Computed values

Q: What does r2SCAN+rVV10 give for Ti₂V₃P₅ (Cmcm, No. 63)?
A: The mean atomic volume is 14.7 Å3/atom.

Task: estimate the r2SCAN result for Sc₃C₄ (P4/mmm, No. 123).
Answer: mean atomic volume 12.1 Å3/atom

Task: estimate the r2SCAN result for IrCu₂Ag (P4/nmm, No. 129).
Answer: mean atomic volume 13.6 Å3/atom

Q: What does r2SCAN give for Ag₂CdSiSeS₃ (Cm, No. 8)?
A: The mean atomic volume is 23.0 Å3/atom.

Q: What does PBEsol give for Sr12Co4MnGa6RhAs6O18 (C222)?
A: The mean atomic volume is 14.7 Å3/atom.

Q: What does r2SCAN give for CuHfVO₅ (P1, No. 1)?
A: The mean atomic volume is 10.6 Å3/atom.

Task: estimate the r2SCAN+rVV10 result for BiInTe (P21/m) (no spin).
Answer: mean atomic volume 38.8 Å3/atom

Task: estimate the r2SCAN result for CaGa₅Si₃ (C2/m, No. 12) (non-spin-polarized).
Answer: mean atomic volume 20.2 Å3/atom

Q: What does r2SCAN give for MnFeGa (P6₃/mmc, No. 194)?
A: The mean atomic volume is 13.3 Å3/atom.

Task: estimate the r2SCAN result for YCoSi (P6₃/mmc, No. 194).
Answer: mean atomic volume 17.9 Å3/atom

Q: What does r2SCAN give for Zr₃N (P6₃22, No. 182)?
A: The mean atomic volume is 18.3 Å3/atom.

Q: What does r2SCAN+rVV10 give for HfTiSbSe₆ (C2/m, No. 12)?
A: The mean atomic volume is 25.4 Å3/atom.

Q: What does r2SCAN give for K₂Li₂Ti₃Te₆ (R3̄m, No. 166)?
A: The mean atomic volume is 28.0 Å3/atom.

Task: estimate the r2SCAN+U result for TiV₂O₆ (P4₂/m, No. 84).
Answer: mean atomic volume 10.1 Å3/atom

Task: estimate the r2SCANh result for yttrium zirconate (P1̄, No. 2).
Answer: mean atomic volume 13.1 Å3/atom

Q: What does r2SCAN+rVV10 give for LaRuF₇ (P1̄, No. 2)?
A: The mean atomic volume is 13.7 Å3/atom.

Task: estimate the r2SCAN result for CaMg₃S₄ (I4̄2m, No. 121).
Answer: mean atomic volume 24.6 Å3/atom

Q: What does r2SCAN give for Nb₇Ge₃ (Pnma, No. 62)?
A: The mean atomic volume is 17.3 Å3/atom.

Q: What does r2SCAN give for MnFeHfN₃ (P2₁/m, No. 11)?
A: The mean atomic volume is 12.0 Å3/atom.

Task: estimate the r2SCAN result for Sr₃Sc₃Sb₄ (C2/m, No. 12).
Answer: mean atomic volume 31.1 Å3/atom

Q: What does r2SCAN give for C14 CeOs₂?
A: The mean atomic volume is 18.2 Å3/atom.

Task: estimate the r2SCAN result for SrCu₂RhN₃ (Pm, No. 6).
Answer: mean atomic volume 16.8 Å3/atom

Task: estimate the r2SCAN result for Au5BO4 (P21/c).
Answer: mean atomic volume 14.7 Å3/atom

When NiB (Cmcm) is measured, the volume is 8.02 Å³/atom (diffraction).
Task: estimate the r2SCAN result for nickel monoboride (Pmma, No. 51).
Answer: mean atomic volume 8.5 Å3/atom